Simulation summary

Measurements on Ag (Fm-3m) find a volume of 17.05 Å³/atom (293 K, diffraction). We ran SCC-DFTB (tight binding) on Ag (space group Fm-3m) and found that its volume is 19 Å³ per atom.
We ran TM on Pd2CuSn (space group I4/mmm) and found that its volume is 15 Å³ per atom.
When Ba2NbS2Se2 (space group I4/mmm) is calculated with PBEsol, the volume is 26 Å³ per atom.
We ran r2SCAN+rVV10 on ScZr4Mg (space group Cmmm) and found that its volume is 23 Å³ per atom.
When PtAl5 (space group I4/mcm) is calculated with PET-MAD-S 1.6 (machine-learned potential), the volume is 17 Å³ per atom.
In experiments on PdCu3 (Pm-3m) at ambient pressure, the volume is 12.56 Å³/atom (diffraction). When L12 PdCu3 (3 GPa) is calculated with HSE06, the volume is 13 Å³ per atom.
We ran PBEsol on MgLu3C (space group Pm-3m) and found that its volume is 22 Å³ per atom.
When TiZn2Sb (space group I-4m2) is calculated with PBEsol, the volume is 17 Å³ per atom.
When MoRuAu (space group I4mm) is calculated with PBEsol, the volume is 15 Å³ per atom.
We ran PBEsol on YAl3C3 (space group P6_3/mmc) and found that its volume is 12 Å³ per atom.
We ran LDA on GaInAsBi (space group P3m1) and found that its volume is 29 Å³ per atom.
We ran r2SCAN on LiRhF4 (space group Cmmm) and found that its volume is 11 Å³ per atom.
When magnesium metaphosphate (MgP2O6) (space group P-31m) is calculated with MS-PBEl, the volume is 9 Å³ per atom.
In the lab, KAuSe2 (P4/mbm) shows a volume of 27.16 Å³/atom (diffraction). When KAuSe2 (space group P4/mbm) is calculated with PET-MAD-S 1.6 (machine-learned potential), the volume is 28 Å³ per atom.
We ran PBEsol+U on Zn3S2Se (space group R3m) ((0001) in-plane biaxial strain of +3%) and found that its volume is 21 Å³ per atom.
We ran PBEsol on ordered Hg0.5Zn0.5S0.5Te0.5 (space group I2_12_12_1) (+0.75% axial strain in the [001] direction) and found that its volume is 26 Å³ per atom.